Simulation summary

compound, space group, method, V_AFQMC [A^3/atom], bulk modulus from auxiliary-field quantum Monte Carlo [GPa], experiment
cubic SiB4CO6, No. 216, AFQMC on the volume (with the RPA's size correction and r²SCAN's curve), 7.41, 297, -
rock-salt rubidium bromide, -, AFQMC on the volume (with the RPA's size correction and r²SCAN+rVV10's curve), 39.79, 15, "volume = 40.65 Å³/atom (diffraction), bulk modulus = 13.24 GPa (298 K, isothermal)"